Crystal; Space group; System; experimental value; Method; Result
rhombohedral BrCsF₂; R-3m; +0.75% biaxial strain parallel to (0001); -; MACE-MPA-0 (machine-learned potential); "E_strained − E_unstrained 0.089 meV atom⁻¹; mean biaxial stress (tension positive) 0.078 GPa"
orthorhombic BrClO₄Pb₂Sb₂; Amm2; -1.6% uniaxial deformation along [001]; -; r2SCAN; calculated electronic band gap 2.3 eV
tetragonal AlPd₈; I4/mmm; -; -; PET-MAD-S 1.6 (machine-learned potential); lowest ω_opt(Γ) (< 0 if imaginary) 104.3 cm-1
K3LuV2O8; P-3m1; -; volume = 16.07 Å³/atom (293 K, diffraction); BEEF-vdW; average volume per atom 17 Å³ per atom
cubic HfTa; Fd-3m; -; -; SCAN+rVV10; average volume per atom 19 Å³ per atom
tetragonal Au₂CuLa; I4/mmm; -; -; vdW-DF-C09; "density of states within about 0.2 eV of the Fermi energy 0.398 states/eV per atom; mean magnitude of the group velocity on the Fermi surface 6.803 10⁵ m/s"
orthorhombic GaInTe₃; Cmc2₁; +4.5% [100] uniaxial strain, lateral dimensions fixed; -; r²SCAN+D3(BJ); lowest ω_opt(Γ) (< 0 if imaginary) 21.63 cm-1
Pb2SnS2Se; P3m1; -; -; LDA; average volume per atom 25 Å³ per atom